First-principles data

Task: estimate the DFT-HSE06 result for V2Cu [Fmmm] (on the lattice of V2Pd).
Answer: N(E) within ~0.2 eV of EF 0.634 states/eV per atom and mean Fermi speed 4.155 10⁵ m/s

Q: What does DFT-PBEsol give for ordered Al0.5In0.5GaS2Se [P1] (+2.4% uniaxial strain along [010], other dimensions held)?
A: The E_strained − E_unstrained is 2.239 meV per atom and the uniaxial stress (tension positive) is 1.235 GPa.

Q: What does DFT-r2SCAN give for LuGdO4 [Cm]?
A: The V/N is 13 A^3/atom.

Task: estimate the r²SCAN+D3(BJ) result for solid hydrogen peroxide (HO) (+0.8% biaxial strain in the (110) plane).
Answer: E_strained − E_unstrained 0.143 meV per atom and ⟨σ∥⟩ (tension positive) 0.382 GPa

Experimentally, unstrained AlAs (F-43m) has a volume of 22.67 Å³/atom (diffraction).
Q: What does DFT (LDA) give for zinc-blende AlAs [F-43m] (+0.75% biaxial strain in the (110) plane)?
A: The V/N is 23 A^3/atom.

Task: estimate the HSE12 result for ZrRh2Li [P4/mmm] (+3.6% shear strain between [110] and [001]) (remark: without LO-TO splitting).
Answer: highest Γ-point phonon frequency 455 cm⁻¹

Task: estimate the DFT (LDA) result for NbAl2Mn3 [P4/mmm].
Answer: E_form -0.2 eV per atom

Q: What does DFT (LDA) give for ordered Hg0.4Cd0.6 [C2/m] (remark: doubtful: it relaxed to a cell whose proportions differ from the given one's by over 8%)?
A: The V/N is 21 A^3/atom.

Q: What does vdW-DF-cx give for Zr3InN [Pm-3m]?
A: The frequency of the lowest Γ-point optical mode (negative values denote imaginary frequencies) is 134.6 cm⁻¹.

Q: What does DFT-r2SCAN give for Nb3Mo5 [P-4m2]?
A: The V/N is 16 A^3/atom.

Q: What does DFT-PBEsol give for Ba3MoO6 [C2/m] (-0.75% biaxial strain in the (001) plane)?
A: The frequency of the lowest Γ-point optical mode (negative values denote imaginary frequencies) is 65.22 cm⁻¹, the average high-frequency dielectric constant is 4.961 and the n∞ (orientational average) is 2.227.

Task: estimate the r²SCAN+SOC result for ScAu4Zn3 [P4/mmm] (on the lattice of TiAu4Zn3).
Answer: N(E) within ~0.2 eV of EF 0.316 states/eV per atom